DFT results

Calculations on zinc-blende CdSe (F-43m) (+2.4% biaxial strain in the (111) plane, other dimensions held) with DFT (PBEsol) yield a mean distance to the nearest neighbour of 2.669 Å, a shortest distance from Cd to its first shell of neighbours of 2.669 Å and a longest distance from Cd to its first shell of neighbours of 2.683 Å.

With DFT (PBEsol), we obtain for LuLi (Pm-3m, no. 221) (using the LuAu cell parameters) (remark: doubtful) a transverse speed of sound in a polycrystal of 1.871 km/s and an elastic Debye temperature of 224.5 K.

With DFT (PBEsol), we obtain for CdS (P63mc) (on the lattice of CdSe) a hole mass (harmonic mean over directions) of 0.291 m_e. When unstrained CdS (P63mc) is measured, the hole mass is 0.8 m_e (300 K).

With DFT (PBEsol), we obtain for sphalerite (zinc sulphide) a Poisson's ratio (Hill average) of 0.307, a longitudinal speed of sound in a polycrystal of 5.465 km/s, a transverse speed of sound in a polycrystal of 2.883 km/s and an elastic Debye temperature of 358.1 K. In experiments on it, the Poisson's ratio is 0.29 (sphalerite, CVD material), the longitudinal speed of sound is 5.51 km/s (β), the transverse speed of sound is 2.78 km/s (from the shear modulus and density) and the Debye temperature is 315 K (zincblende).

Calculations on B3 aluminium phosphide (biaxially strained by -1% in the (001) plane) with DFT (PBE) yield an energy relative to the unstrained cell of 1.736 meV/atom and a mean in-plane stress, positive in tension of -1.312 GPa.

Calculations on fluorite-type cobalt disilicide (pressure: 10 GPa) with vdW-DF-cx yield a lowest optical phonon at the zone centre (negative if imaginary) of 368.1 cm⁻¹.

Calculations on ordered HgTe0.25Se0.75 (P-43m, no. 215) with DFT (PBE) yield an energy of formation of -0.2 eV/atom.

Calculations on dolomite-type MgB2SnO6 with DFT (PBEsol) (remark: without LO-TO splitting) yield a top optical phonon of 1229 cm-1.

With DFT (PBEsol), we obtain for RuPtAgTi (F-43m, no. 216) an energy of formation of -0.2 eV/atom.

With GW (G₀W₀@PBE), we obtain for CsCl-type rubidium bromide (using the CsBr cell parameters) a calculated smallest direct gap of 6.242 eV. When unstrained RbBr (Fm-3m) is measured, the band gap is 7.7 eV (single crystal).

With r2SCAN meta-GGA, we obtain for Sc2AlC2 (I4/mmm, no. 139) an energy of formation of -0.6 eV/atom.

Calculations on AuCd-type MoPt with PET-OMAD-S (machine-learned potential) yield a shear modulus (Hill average) of 141.8 GPa, a Young's modulus (Hill average) of 365.4 GPa, a Poisson's ratio (Hill average) of 0.288, a longitudinal speed of sound in a polycrystal of 5.415 km/s, a transverse speed of sound in a polycrystal of 2.953 km/s and an elastic Debye temperature of 398.8 K.